1. cubic Pd₂AgCu (Fm3̄m): DFT (PBE) (remark: without LO-TO splitting) maximum zone-center phonon frequency (no LO-TO splitting) 192 cm^-1
2. cubic MnPtSb (F4̄3m): PET-OMat-S (machine-learned potential) (remark: without LO-TO splitting) maximum zone-center phonon frequency (no LO-TO splitting) 171 cm^-1
3. Lu2O3 (P-3m1): DFT (PBEsol) (remark: without LO-TO splitting) maximum zone-center phonon frequency (no LO-TO splitting) 546 cm^-1; vs measured: Lu2O3 (Ia-3): highest zone-centre phonon 612 cm⁻¹ (Raman)
4. InGaPAs (P3m1), -3% uniaxial strain along [0001]: PBE+D3(BJ) (remark: without LO-TO splitting) maximum zone-center phonon frequency (no LO-TO splitting) 361 cm^-1
5. trigonal PtSe₂ (platinum diselenide) (P3̄m1), on the lattice of SnSe2: rev-vdW-DF2 (remark: without LO-TO splitting) maximum zone-center phonon frequency (no LO-TO splitting) 214 cm^-1
6. TiN (titanium nitride), +0.75% uniaxial strain along [110]: DFT (LDA) (remark: without LO-TO splitting) maximum zone-center phonon frequency (no LO-TO splitting) 556 cm^-1
7. monoclinic HfCSe₄ (C2/m): DFT (PBEsol) (remark: without LO-TO splitting) maximum zone-center phonon frequency (no LO-TO splitting) 874 cm^-1
8. trigonal Cd₃Se₂Te (P3m1), +2% biaxial strain in the (0001) plane: MACE-MPA-0+D3(BJ) (machine-learned potential) (remark: without LO-TO splitting) maximum zone-center phonon frequency (no LO-TO splitting) 180 cm^-1
9. trigonal Ge₃S₂Se (P3̄m1): DFT (r2SCAN) (remark: without LO-TO splitting) maximum zone-center phonon frequency (no LO-TO splitting) 254 cm^-1
10. wurtzite aluminum phosphide (P6₃mc), -1% uniaxial strain along [1-100]: GFN1-xTB (tight binding) (remark: without LO-TO splitting) maximum zone-center phonon frequency (no LO-TO splitting) 378 cm^-1
11. orthorhombic SnSi₂Ge₃ (Imm2), -2.4% biaxial strain in the (001) plane: GFN1-xTB (tight binding) (remark: without LO-TO splitting) maximum zone-center phonon frequency (no LO-TO splitting) 365 cm^-1
12. rhombohedral Al₄HfZrC₅ (R3m): PET-OMat-S (machine-learned potential) (remark: without LO-TO splitting) maximum zone-center phonon frequency (no LO-TO splitting) 777 cm^-1
13. rhombohedral Sc₄InN₅ (R3̄m): PET-MAD-S 1.6 (machine-learned potential) (remark: without LO-TO splitting) maximum zone-center phonon frequency (no LO-TO splitting) 667 cm^-1
14. rock-salt sodium bromide: r2SCAN+D3(BJ)-ATM (remark: without LO-TO splitting) maximum zone-center phonon frequency (no LO-TO splitting) 147 cm^-1; vs measured: NaBr (Fm-3m): highest zone-centre phonon 135 cm⁻¹ (film, far-infrared transmission)
15. monoclinic ZrTi₃Si₃Ge (Pm): PET-OMAD-S (machine-learned potential) (remark: without LO-TO splitting) maximum zone-center phonon frequency (no LO-TO splitting) 437 cm^-1
16. trigonal Cd₅HgS₅Se (P3m1): PET-OMAD-S (machine-learned potential) (remark: without LO-TO splitting) maximum zone-center phonon frequency (no LO-TO splitting) 290 cm^-1